Simulation summary

tetragonal KAlF4 (I-4m2) was studied in r2SCAN meta-GGA (remark: doubtful), where its reciprocal of the direction-averaged inverse hole effective mass equals 3.574 mₑ.
GaAlO3 (Cm) (+3% biaxial strain in the (100) plane, other dimensions held) was studied in DFT (PBEsol), where its conduction-band effective mass equals 0.29 mₑ.
Sn7ZnO8 (Pmm2) (-1.5% biaxial strain in the (001) plane) was studied in r2SCAN+D3(BJ), where its average volume per atom equals 16.8 Å³/atom.
MnTe (P63/mmc) was studied in PET-OMat-S (machine-learned potential) (remark: not the ground state), where its average volume per atom equals 23.7 Å³/atom. As measured, MnTe (Fm-3m) has a volume of 26.73 Å³/atom (diffraction).
Within DFT (PBE), tetragonal PdPt4Ni3 (P4mm) is found to have an enthalpy of formation of -0.04 eV per atom.
chalcopyrite MgSiN2 (I-42d) (-3.6% biaxial strain in the (001) plane, other dimensions held) was studied in DFT (PBEsol), where its strain energy per atom equals 38.57 meV/atom and its mean biaxial stress (tension positive) equals -17.27 GPa.
Within optB86b-vdW, orthorhombic ordered Ga0.75Al0.25As (Amm2) is found to have a calculated smallest valence-to-conduction band gap at the same k-point of 0.570 eV. Experimentally, Ga0.75Al0.25As (alloy, F-43m) has a band gap of 1.81 eV (film, 300 K, direct, reflectivity).
tetragonal RuIr (P4/mmm) was studied in r2SCAN meta-GGA, where its enthalpy of formation equals -0.03 eV per atom.
tetragonal LaBi2O4Cl (P4/mmm) (+2.25% shear strain between [110] and [001]) was studied in DFT (PBEsol), where its mean nearest-neighbour (NN) spacing equals 2.397 Å, its shortest center-to-vertex distance in the La coordination polyhedron equals 2.472 Å and its first-shell La bond distance (max.) equals 2.479 Å.
Within DFT (PBE), hexagonal ordered Hg0.5Cd0.5Te (P6_3mc) (on the lattice of HgZnTe2) is found to have a min. optical phonon freq. at Γ (imag. as negative) of 11.93 1/cm.
trigonal Al2NP (P3m1) (-2% biaxial strain in the (0001) plane) was studied in DFT (PBEsol), where its strain energy per atom equals 9.219 meV/atom and its mean biaxial stress (tension positive) equals -5.006 GPa.
Within PW91, CaF2-type CoSi2 (-3% uniaxial strain along [111]) is found to have an average volume per atom of 12.8 Å³/atom. As measured, unstrained CoSi2 (Fm-3m) has a volume of 12.87 Å³/atom (diffraction).
Within DFT (PBE), TiNbAlC (P-3m1) (+2.4% uniaxial strain along [0001]) is found to have a density of electronic states g(E) within roughly 0.2 eV on either side of the Fermi level of 0.308 states/eV per atom, a strain energy per atom of 6.077 meV/atom and a uniaxial stress σ (positive in tension) of 5.732 GPa.
Within DFT (PBEsol), tetragonal LiNiO2 (P4/mmm) (+1.5% biaxial strain in the (110) plane, other dimensions held) is found to have a net magnetic moment μ of 0.00 μB per atom.
Within DFT-LDA, chalcopyrite AgInSe2 (+2% biaxial strain in the (001) plane) is found to have an average volume per atom of 26.9 Å³/atom. Experiment gives unstrained AgInSe2 (I-42d) a volume of 27.27 Å³/atom (diffraction).
Within rigid-ion Morse (force field), tetragonal Mg2GeTiO6 (P4/mmm) is found to have an average volume per atom of 10.6 Å³/atom.